Formula, Space group, System, Functional, Remark, Result, lab value
CsTbTeCl₂, No. 127, -, r2SCAN+rVV10, -, formation energy from the elements -2.20 eV atom⁻¹, -
orthorhombic Ni₃Sn₂, -, -, DFT (r2SCAN), -, ρ_calc 9.25 g/cm³; energy relative to the most stable decomposition products -15 meV per atom; cohesive energy 4.31 eV atom⁻¹; N(EF) 0.58 per eV per atom, -
Rb₁₂Zn₁₇GeS₂₄, No. 5, -, DFT (r2SCAN), -, ρ_calc 3.78 g/cm³; energy relative to the most stable decomposition products 37 meV per atom; cohesive energy 3.12 eV atom⁻¹, -
ZrSn₂, No. 70, -, DFT (r2SCAN), -, magnetization M 0.00 Bohr magnetons per atom, -
GaAlSb₂, No. 115, -, DFT (r2SCAN), -, V/N 29.2 Å³/atom, -
FrCdAs, P4/nmm, elements: metals, r2SCAN+rVV10, -, minimum swap energy ΔE_swap over pairs of unlike atoms 2.87 eV, -
Al₂S₃, No. 167, -, hybrid DFT (HSE06), -, calculated Eg 3.40 eV, "Al2S3 (α, P61): band gap = 4.1 eV (300 K)"
Cd₉Te₇Se₂, No. 216, Ag interstitial, r2SCAN+rVV10, may include the filling of a band, Ag binding energy (one added atom) 0.01 eV, -
Fe₃Co₄Ga, No. 229, -, DFT (r2SCAN), -, bulk elastic modulus 204 GPa, -
ScZr₄Co₂Ni₃Sn₅ (403̄), No. 5, -, DFT (r2SCAN), -, surface energy 1.66 J m-2, -
Ti2CoAl3, P63/mmc, (11-20) surface, DFT (r2SCAN), -, surface energy 1.93 J m-2, -
ilmenite-type MnSnO₃, No. 148, -, r2SCAN+U, -, calculated lowest direct bandgap 1.61 eV, -
kyawthuite (BiSbO₄), -, -, r2SCAN+rVV10, -, bulk elastic modulus 111 GPa, -
Li₄MgIn₂GeTe₂S₆, No. 3, -, r2SCAN+rVV10, -, magnetization M 0.00 Bohr magnetons per atom, -
GeH₂TeO₆, No. 1, -, r2SCAN+rVV10, -, magnetization M 0.00 Bohr magnetons per atom, -
BiInSn₆Te₈, No. 6, -, DFT (r2SCAN), -, bulk elastic modulus 26 GPa, -
Co₁₅Ni₂Sn, No. 63, -, DFT (r2SCAN), -, V/N 11.8 Å³/atom, -
BaZnO₂, No. 152, -, DD-RSH-CAM, -, bandgap calculated with the DD-RSH-CAM functional 5.44 eV, -
GeSi₄C₅ (210), No. 82, -, DFT (r2SCAN), -, ionisation energy 5.51 eV, -
Os₂Ga₅Si (111), No. 7, -, DFT (r2SCAN), -, surface energy 1.10 J m-2, -
TaNiAl, No. 216, -, DFT (r2SCAN), -, formation energy from the elements -0.38 eV atom⁻¹, -
CaRe₈Ru₄₇, No. 187, -, DFT (r2SCAN), -, calculated Eg 0.00 eV, -
TiTa₂Au₂C₂, No. 166, -, DFT (r2SCAN), -, formation energy from the elements -0.60 eV atom⁻¹, -
Sc₃WRu₄, No. 166, -, DFT (r2SCAN), -, ρ_calc 9.47 g/cm³; energy relative to the most stable decomposition products -22 meV per atom; cohesive energy 6.20 eV atom⁻¹; N(EF) 0.28 per eV per atom, -
PdPtCdPb, Cmcm, -, DFT (r2SCAN), with spin-orbit coupling, energy relative to the most stable decomposition products 53 meV per atom, -
Li4CaMg2Ge2N6, P-1, (1-10) surface, DFT (r2SCAN), -, surface energy 1.13 J m-2, -
Ta₆NiRh, No. 200, -, DFT (r2SCAN), -, V/N 16.6 Å³/atom, -
GeO₂, No. 10, Ag interstitial, DFT (r2SCAN), -, change in cell volume induced by one extra silver atom 7.7 Å³; change in total magnetic moment of the cell on adding one Ag atom 0.00 μ_B, -
TiO₂, No. 162, -, DFT (r2SCAN), -, bulk elastic modulus 216 GPa, "TiO2 (rutile, P42/mnm): bulk modulus = 210 GPa (298 K)"
PbMg₃Ti₄O₁₂ (0001), No. 148, -, DFT (r2SCAN), -, surface energy 0.03 J m-2, -
Na₄CuCl₅, No. 12, -, r2SCANh, -, calculated Eg 4.34 eV, -
ThSe, Fm-3m, -, r2SCAN+rVV10, -, V/N 26.0 Å³/atom, volume = 25.35 Å³/atom (diffraction)